DFT results

compound & space group & case & method & remark & E_vac − E_VBM [eV] & expt. \\
\hline
B1 sodium chloride & - & (001) surface plane, 5.6 Å film & PBEsol+D3(BJ) & - & 6.85 & NaCl (Fm-3m): ionisation energy 8.54 eV (photoelectric threshold) \\
yttrium(III) selenide & Fddd, No. 70 & (001) surface plane, 6.0 Å film & DFT-HSE06 & - & 5.54 & - \\
K2PdS2 & Immm & (100) surface, 7.2 Å film & optB88-vdW & - & 3.21 & - \\
zirconium diselenide & P6̄m2, No. 187 & 2D sheet, 3 layers & r²SCAN+D3(BJ) & doubtful & 5.88 & ZrSe2 (P-3m1): ionisation energy 6.12 eV (single crystal, (001) face, photoemission) \\
SrAuBiSe₃ & P2₁/m, No. 11 & (110) surface plane, 10.8 Å film & DFT-HSE06 & - & 5.01 & - \\
KCO₂H & Cmcm, No. 63 & (100) surface plane, 11.7 Å film & HISS & - & 8.75 & - \\
YAl₃O₆ & C2/c, No. 15 & (100) surface plane, 9.6 Å film & DFT-HSE06 & - & 5.92 & - \\
SnGe2 & I41/amd & (001) surface, 13.5 Å film, hydrogen-capped & DFT-r2SCAN & - & 4.59 & - \\
Cs2Zn2STe2 & C2/m & (110) surface, 8.2 Å film & DFT-PBEsol & - & 3.93 & - \\
SrRuPb₂O₆ & P2₁/c, No. 14 & (001) surface plane, 4.1 Å film & DFT-PBEsol & - & 4.18 & - \\
Be₃ZnO₄ & I4̄2m, No. 121 & (100) surface plane, 4.0 Å film & DFT-r2SCAN & doubtful: the cells may differ in a second way, such as a distortion that only some of them made, so their differences needn't come from the stated change & 6.70 & - \\
HgZn2S3 & - & (11-20) film, about 8 Å thick (on the ordered crystal's own axes), with Se for the outermost S & TASK & - & 6.07 & - \\